{"formula": "YPd2Ge", "sg": "Pnma, No. 62", "xc": "PBE", "formation energy per atom [eV per atom]": -0.91}
{"formula": "ordered Rb0.5Li0.5Br", "sg": "Cmcm, No. 63", "xc": "r²SCAN+rVV10", "formation energy per atom [eV per atom]": -1.86}
{"formula": "Ti3Te4", "sg": "R-3m, No. 166", "xc": "r²SCAN+rVV10", "formation energy per atom [eV per atom]": -0.79}
{"formula": "KCu3S3", "sg": "P-6m2, No. 187", "xc": "r2SCAN", "formation energy per atom [eV per atom]": -0.50}
{"formula": "TlAgSe", "sg": "P2_13, No. 198", "xc": "r²SCAN+rVV10", "formation energy per atom [eV per atom]": -0.24, "measured": "TlAgSe (Pnma): formation enthalpy = -74.3 kJ/mol (298 K, EMF)"}
{"formula": "radium telluride", "sg": "Fm-3m, No. 225", "xc": "r2SCAN", "formation energy per atom [eV per atom]": -2.00}
{"formula": "Ca2CoGaO5", "sg": "C2, No. 5", "xc": "r2SCAN", "formation energy per atom [eV per atom]": -2.39}
{"formula": "LiSmSe2", "sg": "P-3m1, No. 164", "xc": "r²SCAN+rVV10", "formation energy per atom [eV per atom]": -1.89}
{"formula": "Li3Fe2P3O8", "sg": "Pm, No. 6", "xc": "r²SCAN+U", "formation energy per atom [eV per atom]": -1.85}
{"formula": "BaBiCuTe3", "sg": "Cmcm", "xc": "r²SCAN+rVV10", "formation energy per atom [eV per atom]": -0.82}
{"formula": "Al2B2P2O11", "sg": "Cm, No. 8", "xc": "PBE", "formation energy per atom [eV per atom]": -2.51}
{"formula": "lithium nitridoborate", "sg": "C2/m, No. 12", "xc": "r2SCAN", "formation energy per atom [eV per atom]": -0.93, "measured": "Li3BN2 (P42/mnm): formation enthalpy = -534.5 kJ/mol (high-temperature oxide melt drop solution calorimetry)"}
{"formula": "CsNaTe", "sg": "P4/nmm, No. 129", "xc": "PBE", "formation energy per atom [eV per atom]": -1.03}
{"formula": "Rb2Te2", "sg": "Pbam, No. 55", "xc": "r²SCAN+rVV10", "formation energy per atom [eV per atom]": -1.03}
{"formula": "BaPt(BO3)2", "sg": "R-3", "xc": "r²SCAN+rVV10", "formation energy per atom [eV per atom]": -2.23}
{"formula": "sulphur difluoride", "sg": "P2_1, No. 4", "xc": "r²SCAN+D4", "formation energy per atom [eV per atom]": -1.17}
{"formula": "Ni3Fe3O8", "sg": "R-3m", "xc": "r²SCAN+U", "formation energy per atom [eV per atom]": -1.46}
{"formula": "CsMoO2F3", "sg": "Imma, No. 74", "xc": "PBE", "formation energy per atom [eV per atom]": -2.53}
{"formula": "Cs2PtO2", "sg": "Immm, No. 71", "case": "NM calculation", "xc": "r2SCAN", "formation energy per atom [eV per atom]": -1.08}
{"formula": "Lu3Hf4Nb3O20", "sg": "P-1", "xc": "PBEsol", "formation energy per atom [eV per atom]": -3.33}
{"formula": "bismuth oxyselenide", "sg": "P-3m1, No. 164", "xc": "r²SCAN+rVV10", "formation energy per atom [eV per atom]": -1.03, "measured": "Bi2O2Se (I4/mmm): formation enthalpy = -438 kJ/mol (give or take 0.035, at 298 K, from decomposition pressures)"}
{"formula": "cubic gallium(III) nitride", "xc": "r2SCAN", "formation energy per atom [eV per atom]": -0.65, "measured": "GaN (P63mc): formation enthalpy = -37.7 kcal/mol (N2 equilibrium pressure)"}
{"formula": "Cu2Pt3S4", "sg": "P2_1/c, No. 14", "xc": "r²SCAN+rVV10", "formation energy per atom [eV per atom]": -0.41}
{"formula": "ScP5", "sg": "P2_1/m, No. 11", "xc": "r2SCAN", "formation energy per atom [eV per atom]": -0.53}
{"formula": "Na2La2Fe2Cl3", "sg": "P-3m1, No. 164", "xc": "r2SCAN", "formation energy per atom [eV per atom]": -1.31}
{"formula": "NiZnSb2", "sg": "P-3m1, No. 164", "xc": "r2SCAN", "formation energy per atom [eV per atom]": -0.13}
{"formula": "Li2ZnTiO4", "sg": "Pc", "xc": "r2SCAN", "formation energy per atom [eV per atom]": -2.54}
{"formula": "Ti2VIn", "sg": "P4_2/mmc, No. 131", "xc": "PBE", "formation energy per atom [eV per atom]": -0.02}
{"formula": "Ta4PtB4", "sg": "Immm, No. 71", "xc": "PBE", "formation energy per atom [eV per atom]": -0.74}
{"formula": "Ra2YPaO6", "sg": "P4/mnc, No. 128", "xc": "r2SCAN", "formation energy per atom [eV per atom]": -3.58}
{"formula": "LuHfSbO6", "sg": "P2, No. 3", "xc": "r²SCANh", "formation energy per atom [eV per atom]": -2.98}
{"formula": "cerium orthophosphate", "sg": "C2/m, No. 12", "xc": "r²SCAN+U", "formation energy per atom [eV per atom]": -3.33, "measured": "CePO4 (P21/c): formation enthalpy = -1964 kJ/mol (powder, 298 K, oxide melt solution calorimetry)"}